Calculated properties

PBE0@PBE run on HgP4 (010) surface (P21/c, monoclinic), slab thickness = 10.4 Å finished: ionization energy = 5.58 eV
PBE+D3(BJ) run on MoSSe (C2/m), sheet, 2 layers finished: ionization energy = 5.20 eV
DFT-PBE run on Ag2BrI (100) surface (C2/m, monoclinic), slab thickness = 19.2 Å (remark: doubtful: the cells may differ in a second way, such as a distortion that only some of them made, so their differences needn't come from the stated change) finished: ionization energy = 5.08 eV
HSE06@PBE run on alpha-GeSe (Pnma), sheet, 3 layers finished: ionization energy = 4.81 eV; vs measured: GeSe (orthorhombic (GeS-type, Pnma)): ionisation energy = 5.47 eV (photoemission)
HSE06@PBE run on quartz-type GeO2 (0001) surface, slab thickness = 9.5 Å finished: ionization energy = 9.59 eV
DFT-PBEsol run on rock-salt AgCl (Fm-3m), (110) surface, 21.2 Å film finished: ionization energy = 5.46 eV; vs measured: AgCl (Fm-3m): ionisation energy = 6 eV (photoemission threshold)
DFT (LDA) run on InGaSe2 (P63mc, hexagonal), 2D slab, 1 layer thick (remark: doubtful) finished: ionization energy = 5.94 eV
DFT-r2SCAN run on orthorhombic CaH2 (010) surface, slab thickness = 8.8 Å finished: ionization energy = 4.69 eV
WC run on rock-salt ScN (001) surface (Fm-3m, cubic), slab thickness = 6.8 Å finished: ionization energy = 3.50 eV
DFT (LDA) run on Mg5ZnO6 (010) surface (Cmmm, orthorhombic), slab thickness = 12.7 Å finished: ionization energy = 4.62 eV
HSE06+D3(BJ) run on In2AlAs2Sb (100) surface (Imm2, orthorhombic), slab thickness = 8.7 Å finished: ionization energy = 5.26 eV
DFT-PBE run on SrGaSiH (11-20) surface (P3m1, trigonal), slab thickness = 8.4 Å finished: ionization energy = 4.06 eV
DFT-PBEsol run on Sr2PbO4-type Cd2SnO4 (010) surface, slab thickness = 14.9 Å finished: ionization energy = 5.94 eV
DFT (LDA) run on InGaPAs (11-20) surface (R3m, rhombohedral), slab thickness = 4.1 Å finished: ionization energy = 5.43 eV
DFT-PBE run on rock-salt SnSe (Fm-3m), (001) surface, 9.1 Å film finished: ionization energy = 4.20 eV; vs measured: SnSe (orthorhombic (GeS-type, Pnma)): ionisation energy = 4.92 eV ((100) face, XPS secondary cut-off)
PBEsol+D3(BJ) run on Bi3SbO2S4, 2D slab (remark: doubtful) finished: ionization energy = 5.43 eV
DFT-PBEsol run on rock-salt BaTe (110) surface (Fm-3m, cubic), slab thickness = 9.8 Å finished: ionization energy = 4.05 eV; vs measured: BaTe (cubic, Fm-3m): ionisation energy = 4.8 eV (298 K, photoelectric threshold)
DFT-PBE run on zinc-blende SiGe (110) surface (F-43m, cubic), 15.8 Å layer with hydrogen surface passivation finished: ionization energy = 4.45 eV
DFT-HSE06 run on Sb2OTe2 (C2/m, monoclinic), 2D slab, thickness of 2 layers finished: ionization energy = 4.85 eV
HSE06@PBE run on GaAl2P3 (11-20) surface (P3m1, trigonal), slab thickness = 7.8 Å finished: ionization energy = 6.11 eV
DFT (LDA) run on zinc-blende CdSe (F-43m), (110) surface, 10.9 Å film finished: ionization energy = 5.80 eV; vs measured: CdSe (phase not stated): ionisation energy = 6.62 eV (single crystal, (110) face, 1x1 surface)
DFT-PBEsol run on BGaAlSb3 (11-20) surface (P3m1, trigonal), slab thickness = 4.1 Å finished: ionization energy = 5.09 eV
DFT-PBEsol run on CdTiBr3Cl3, 2D slab finished: ionization energy = 7.24 eV
PBE+D3 run on Ga2SeS (P63mc), sheet, 3 layers (remark: doubtful) finished: ionization energy = 4.89 eV
DFT-PBEsol run on Sc2AlN3 (10-10) surface (P-3m1, trigonal), slab thickness = 10.7 Å finished: ionization energy = 3.97 eV
PW91 run on zinc-blende GaSb (F-43m), (110) surface, 4.4 Å film finished: ionization energy = 4.74 eV; vs measured: ionisation energy = 4.76 eV (single crystal, (110) face, photoelectric threshold)
DFT (LDA) run on Al5GaSe3S3, 2D slab (remark: doubtful) finished: ionization energy = 5.80 eV
DFT-PBEsol run on GeSc2SeTe3 (100) surface (Imm2, orthorhombic), slab thickness = 8.6 Å finished: ionization energy = 4.62 eV
PBE+D3 run on In4AlP2As3 (100) surface (I-4m2, tetragonal), slab thickness = 8.4 Å finished: ionization energy = 5.05 eV
DFT-PBE run on CdZnSe2 (R3m), (11-20) surface, 12.6 Å film finished: ionization energy = 5.68 eV
DFT-PBEsol run on zinc-blende GaAs (F-43m), (110) surface, 18.4 Å film finished: ionization energy = 4.85 eV; vs measured: ionisation energy = 5.4 eV (single crystal, (110) face, cleaved surface, photoelectric yield spectra)
DFT-PBEsol run on α-PbO2-type TiO2 (001) surface, slab thickness = 12.2 Å finished: ionization energy = 6.90 eV; vs measured: TiO2 (P42/mnm): ionisation energy = 7.36 eV (single crystal, (001) face, photoelectron spectroscopy)